With PBE, we obtain for orthorhombic Er6Co2In (space group Immm) a volume of 24.4 Å³ per atom. With PBE, we obtain for orthorhombic Pt3Fe2Ni (space group Pmm2) (remark: doubtful: it includes the strain energy of another functional's geometry) a formation energy of -0.17 eV per atom. With PBEsol, we obtain for orthorhombic OsSnO (space group Pmn21) ((001)-plane biaxial strain: +2.4%) a longest distance from O to its first shell of neighbours of 2.263 Å. With LAK, we obtain for a freestanding sheet of NaBiCl4 (both in-plane lattice constants changed by +4%) an ionization energy of 7.87 eV. Calculations on K3TaO8 (space group I-42m) (+1.5% biaxial strain in the (001) plane) with r2SCAN+D3(BJ)-ATM (remark: without LO-TO splitting) yield a highest zone-center phonon of 904 cm⁻¹. In experiments on unstrained K3TaO8 (I-42m), the highest zone-centre phonon is 833 cm⁻¹ (powder, room-temperature Raman). Calculations on monoclinic OsSbS (space group P21/c) with SevenNet-l3i5 (machine-learned potential) yield a volume of 19.0 Å³ per atom. Calculations on LiHg2Al2 (space group P4/nmm) with PBE yield a density of states within about 0.2 eV of the Fermi level of 0.414 states/eV per atom. Calculations on trigonal LaScO3 (space group P3m1) (under 8 GPa pressure) with r²SCAN yield a volume of 13.1 Å³ per atom. In experiments on LaScO3 (Pnma) at ambient pressure, the volume is 13.31 Å³/atom (diffraction). Calculations on monoclinic HfGeO4 (space group Pc) with HSE03 yield a calculated band gap of 5.52 eV. With r²SCAN, we obtain for monoclinic Ag3Cu3AlSn (space group Pm) a lattice constant a of 4.796 Å, a lattice constant b of 4.407 Å, a lattice constant c of 5.885 Å, a density of 8.811 g/cm³, a mean distance to the nearest neighbour of 2.664 Å and a β of the conventional cell of 90.65 °. With PET-OMat-S (machine-learned potential), we obtain for hexagonal Sn3C2Ge (space group P63mc) a volume of 20.3 Å³ per atom. With PET-OMAD-S (machine-learned potential), we obtain for tetragonal SrTi2SnS6 (space group P4/mmm) a volume of 20.8 Å³ per atom. With PBE, we obtain for trigonal Ni4SeTe3 (space group P-3m1) (P-3m1-type order, 25% pairs of dissimilar atoms) (remark: doubtful: the average over energy may be far from the value at the Fermi level itself, and can even change the other way) a density of states within about 0.4 eV of the Fermi level of 0.691 states/eV per atom. Calculations on rhombohedral Zr3NbC4 (space group R-3m) (under uniaxial strain of -1.2% in the [1-100] direction) with PBE yield a density of states within about 0.2 eV of the Fermi level of 0.271 states/eV per atom, an energy relative to the unstrained cell of 2.395 meV/atom and a uniaxial stress, positive in tension of -4.995 GPa. With vdW-DF-C09, we obtain for SrAuAs (space group P63/mmc) (+3% biaxial strain in the (10-10) plane, other dimensions held) an energy relative to the unstrained cell of 17.77 meV/atom and a mean in-plane stress, positive in tension of 3.613 GPa. Calculations on Mn2AlP2 (space group Cmmm) with PBE (remark: doubtful) yield a spin polarisation near the Fermi level of 5.46 %. With PBEsol, we obtain for tetragonal La2ZnSiO6 (space group P4/mmm) a volume of 11.2 Å³ per atom. With EAM (force field), we obtain for Fe3Co2Pd5 (space group C2/m) (+0.8% biaxial strain in the (100) plane) a volume of 13.4 Å³ per atom. With PBEsol, we obtain for B2 ScRu (space group Pm-3m) (at 12 GPa) (remark: without LO-TO splitting) a highest zone-center phonon of 247 cm⁻¹. Calculations on a sheet of GaS (+1.5% biaxial strain in its plane) with CHGNet 0.3.0 (machine-learned potential) yield a lowest optical phonon at the zone centre (negative if imaginary) of 28.55 cm⁻¹. With PBEsol, we obtain for CuAlMo2Se8 (space group P2) a formation energy of -0.31 eV per atom. With PBEsol, we obtain for tetragonal KScTi2O6 (space group I-42m) a formation energy of -2.98 eV per atom. With r2SCAN+D3(BJ), we obtain for trigonal In2PAs (space group P3m1) a calculated band gap of 0.59 eV. Calculations on a freestanding sheet of Bi4SSe5 with PBE0@PBE (remark: doubtful) yield an electron affinity of 4.51 eV.